SnPt₃SSe₇ (P3m1, No. 156) | LDA (remark: doubtful: it includes the strain energy of another functional's geometry) | formation energy -0.41 eV per atom
Rb2ZrWCl6 (P-3m1) | MACE-MPA-0 (machine-learned potential) (remark: doubtful: it relaxed to a cell whose proportions differ from the given one's by over 8%) | elastic tensor component C44 7.42 GPa | ν_H 0.328 | speed of sound (longitudinal, polycrystalline) 3.159 km/s | transverse sound velocity v_t of the polycrystalline aggregate 1.598 km/s | elastic Debye temperature θ_D 179.3 K
NaVS₂ (C2/m, No. 12), +1.5% (001) biaxial strain | PBEsol | average volume per atom 17.3 Å3/atom [experimental value: unstrained NaVS2 (R3m): volume 16.98 Å³/atom (diffraction)]
full-Heusler NbFe₂Al | PBE | average volume per atom 13.0 Å3/atom
vacancy-ordered double perovskite K2TiCl6 (Fm-3m) | PBE0 | calculated band gap E_g 4.15 eV
Pt₂ZnAg (P4/mmm, No. 123) | PBEsol | N(E) within ~0.2 eV of E_F 0.506 states/eV per atom | Voigt–Reuss–Hill shear modulus 61.62 GPa | isotropic Young's modulus in the Voigt–Reuss–Hill (VRH) scheme 167.4 GPa | elastic tensor component C11 251.4 GPa | elastic tensor component C12 172.6 GPa | elastic tensor component C13 172.2 GPa
B1 hafnium nitride | PBEsol | N(E) within ~0.2 eV of E_F 0.312 states/eV per atom | average band velocity magnitude at E_F 10.73 10⁵ m/s
ordered Sn₀.₅Si₀.₅ (Pmma, No. 51) | PBE | average volume per atom 27.5 Å3/atom